Experimentally, unstrained Ti2AlC (P63/mmc) has a resistivity of 22.6 μΩ cm (298 K, electrical conductivity). When H-phase Ti2AlC ((0001) plane strained biaxially by +0.75%) is calculated with DFT (PBEsol), the phonon contribution to the basal-plane electrical resistivity at 300 K is 8.643 μΩ·cm, the phonon resistivity ρph parallel to c at T = 300 K is 33.62 μΩ·cm, the total EPC strength λ is 0.154 and the average distance an electron travels between collisions at 300 K is 15.61 nm. When CdZn2O3 in I-4m2 is calculated with DFT (PBEsol), the atomic volume is 13 Å^3/atom. Experiment gives unstrained BaS (NaCl type, Fm-3m) a smallest direct gap of 3.94 eV (single crystal, 2 K, direct gap at X point). When rock salt BaS (+2% biaxial strain parallel to (001), zero out-of-plane strain) is calculated with DFT (PBEsol), the theoretical direct band gap is 2.146 eV. As measured, unstrained LaH2 (Fm-3m) has a band gap of 0 eV (a metal, no gap). We ran DFT (PBE) on fluorite-type LaH2 ((001) plane strained biaxially by -1.5%) and found that its theoretical bandgap is 0.0 eV. As measured, GaAs (sphalerite, F-43m) at ambient pressure has a band gap of 1.43 eV (at Γ). When GaAs (under 3 GPa) is calculated with HSE06 hybrid DFT, the theoretical direct band gap is 1.752 eV. When TiMoN in R3m (in the TiMoC lattice) is calculated with DFT (PBEsol), the DOS near EF (about ±0.2 eV) is 0.563 states/eV per atom, the average electron speed at the Fermi level is 3.489 10⁵ m/s, the direction-averaged Drude plasma frequency is 3.977 eV, the ωp (basal plane) is 4.089 eV, the unscreened plasma frequency along c is 3.744 eV and the ρ0λ averaged over transport directions is 12.06 10⁻¹⁶ Ω m². We ran MACE-MPA-0 (machine-learned potential) on NaNGeO in R3m and found that its atomic volume is 21 Å^3/atom. When NbTaW2 in Cmm2 is calculated with DFT (PBEsol), the B0 is 253 GPa. We ran DFT-LDA on rock salt BaSe in Fm-3m (under 6 GPa) and found that its electron effective mass is 0.34 m0. When Cd4TeS3 in Cm is calculated with PBE+D3 (remark: doubtful: it includes the strain energy of another functional's geometry), the excess enthalpy over a mechanical mixture of P63mc CdS and P63mc CdTe is 34.81 meV/atom. When HgH2 in P42/mnm is calculated with r2SCAN meta-GGA, the atomic volume is 16 Å^3/atom. In experiments on PbTe (Fm-3m), the bulk modulus is 41 GPa (cubic, 293 K, polycrystal average from single-crystal data). We ran DFT (PBE) on B1 PbTe and found that its B0 is 39 GPa. In experiments on SiC (F-43m), the band gap is 2.3 eV. We ran TPSS on β-SiC and found that its theoretical bandgap is 1.5 eV. When B1 KH is calculated with DFT (PBE), the ω_max(Γ) of the simulation cell is 642.2 1/cm, the Voigt-Reuss-Hill Poisson ratio ν_VRH is 0.195, the vL (polycrystal) is 4.406 km/s, the polycrystalline transverse sound velocity is 2.712 km/s and the θD from elastic constants is 312.8 K. When NbAs in P6_3/mmc is calculated with r2SCAN meta-GGA, the elastic stiffness c13 is 138.7 GPa, the elastic stiffness c33 is 251.1 GPa, the elastic stiffness c44 is 96.88 GPa, the direction-averaged Drude plasma frequency is 2.483 eV, the ωp (basal plane) is 2.543 eV and the unscreened plasma frequency along c is 2.356 eV. We ran r2SCAN meta-GGA on WMoIrAg in Pmm2 and found that its atomic volume is 15 Å^3/atom.